Computed values

Crystal  Symmetry  Case  Functional  Remark  Highest phonon wavenumber at q = 0 (without LO–TO splitting) [cm⁻¹]  measured
Ba<sub>3</sub>STe<sub>2</sub>  P-3m1  -  DFT (PBEsol)  without LO-TO splitting  183  -
HgSe  P3<sub>2</sub>21  -  DFT (r2SCAN)  without LO-TO splitting  227  HgSe (F-43m): highest zone-centre phonon = 133 cm⁻¹ (90 K, Raman scattering)
LiHgBr<sub>3</sub>  C2/m  -  rVV10  without LO-TO splitting  271  -
ordered Hf<sub>0.5</sub>Ti<sub>0.25</sub>Zr<sub>0.25</sub>N  P2/m  -  DFT (PBEsol)  without LO-TO splitting  585  -
SrAuIn<sub>2</sub>Ge  I4mm  -0.5% uniaxial strain along [110]  DFT (r2SCAN)  without LO-TO splitting  199  -
CaO<sub>2</sub>  Immm  -  DFT (r2SCAN)  without LO-TO splitting  902  -
K<sub>2</sub>CdPbO<sub>4</sub>  P2/m  -  hybrid DFT (HSE06)  without LO-TO splitting  498  -
In<sub>2</sub>Al<sub>5</sub>As<sub>4</sub>P<sub>3</sub>  R3m  +0.5% biaxial strain in the (0001) plane  DFT (r2SCAN)  without LO-TO splitting  448  -
Ca4ZnO5  I4  +1.8% shear strain between [001] and [110]  hybrid DFT (HSE06)  without LO-TO splitting  455  -
MnCoSi<sub>4</sub>  P4/mmm  on the lattice of MnOsSi4  DFT (PBEsol)  without LO-TO splitting  466  -
InSn  P4/mmm  at 3 GPa  DFT (PBEsol)  without LO-TO splitting  113  -
Bi<sub>3</sub>SbSe<sub>2</sub>Te<sub>4</sub>  R3m  -  SevenNet-l3i5+D3(BJ) (machine-learned potential)  without LO-TO splitting  170  -
Ca<sub>2</sub>PdCuN<sub>2</sub>  Pmmm  -  DFT (PBEsol)  doubtful: it relaxed to a cell whose proportions differ from the given one's by over 8%; without LO-TO splitting  862  -
NaAlSe<sub>2</sub>  I-42d  -  DFT (PBEsol)  without LO-TO splitting  377  -
Pt<sub>3</sub>Rh  Pm-3m  at 6 GPa  DFT (PBEsol)  without LO-TO splitting  222  -
CsNO<sub>3</sub>  Pmmn  +2% biaxial strain in the (100) plane  SOGGA  without LO-TO splitting  1423  -
LaAuO<sub>2</sub>  R-3m  +1.5% biaxial strain in the (0001) plane, other dimensions held  DFT (PBEsol)  without LO-TO splitting  625  -
Li<sub>2</sub>AgBiBr<sub>6</sub>  R3  +1% biaxial strain in the (0001) plane  DFT (PBEsol)  without LO-TO splitting  229  -
ordered Mg<sub>0.25</sub>Cd<sub>0.75</sub>S<sub>0.75</sub>Se<sub>0.25</sub>  P3m1  at 1 GPa  PET-MAD-S 1.6 (machine-learned potential)  without LO-TO splitting  329  -
Fe<sub>3</sub>Al<sub>2</sub>Si  P4/mmm  -  DFT (r2SCAN)  without LO-TO splitting  413  -
Cs<sub>2</sub>Na<sub>2</sub>HgAs<sub>2</sub>  R-3m  -  BLYP+D3(BJ)  without LO-TO splitting  232  -
ZrV4Mo  F-43m  -  rev-vdW-DF2  without LO-TO splitting  343  -
PbSnSSe  R3m  -  DFT (PBEsol)  without LO-TO splitting  225  -
SrSb<sub>2</sub>SnO<sub>6</sub>  R3  +4.5% uniaxial strain along [0001]  DFT (r2SCAN)  doubtful; without LO-TO splitting  701  -
La4Cu3Ge  Pmm2  +0.8% biaxial strain in the (001) plane  PET-MAD-S 1.6 (machine-learned potential)  without LO-TO splitting  169  -
In2Ga3As5  I-4m2  -  SevenNet-l3i5 (machine-learned potential)  without LO-TO splitting  235  In0.4Ga0.6As (alloy, F-43m): highest zone-centre phonon = 260 cm⁻¹ (far-infrared reflectivity)
BaCu<sub>2</sub>As<sub>2</sub>  P4/nmm  +1.2% shear strain between [001] and [100]  DFT (r2SCAN)  without LO-TO splitting  188  -
TiRuAl<sub>4</sub>  Amm2  -  DFT (PBEsol)  without LO-TO splitting  390  -
YAl  Cmcm  -  DFT (PBEsol)  without LO-TO splitting  319  -
ordered Hf<sub>0.5</sub>Zr<sub>0.25</sub>Ti<sub>0.25</sub>O<sub>2</sub>  Cmm2  -  DFT (PBEsol)  without LO-TO splitting  794  -
ThCr2Si2-type SrCo<sub>2</sub>Si<sub>2</sub>  -  -0.5% biaxial strain in the (001) plane  hybrid DFT (HSE06)  without LO-TO splitting  413  -
LuGe<sub>2</sub>TaO<sub>8</sub>  I-4  -  DFT (r2SCAN)  without LO-TO splitting  806  -